chalcopyrite GaAlAs2 was studied in mBEEF (remark: doubtful: it includes the strain energy of another functional's geometry), where its ΔH_f equals -0.5 eV per atom. Within BLYP, Cs2MnBr6 (#225) (remark: doubtful: it includes the strain energy of another functional's geometry) is found to have a ΔH_f of -1.5 eV per atom. BaNi2Si (#166) was studied in r2SCAN+rVV10, where its ΔH_f equals -0.4 eV per atom. Within LDA, Cd3HgS3Te (Pmm2) (remark: doubtful: it includes the strain energy of another functional's geometry) is found to have a ΔH_f of -0.5 eV per atom. Sc3Pd2Al2Ga2 (#6) was studied in SevenNet-0 (machine-learned potential), where its ΔH_f equals -0.8 eV per atom. HfAu2Zn (#225) was studied in r2SCAN+SOC, where its ΔH_f equals -0.5 eV per atom. Within WC, caesium tribromide (CsBr3) (#166) (remark: doubtful: it includes the strain energy of another functional's geometry) is found to have a ΔH_f of -1.1 eV per atom. Experimentally, CsBr3 (Pnma) has a formation enthalpy of -432.6 kJ/mol (298.15 K, National Bureau of Standards evaluation of measurements). Within PBEsol, MgZrPtAg (F-43m) is found to have a ΔH_f of -0.6 eV per atom.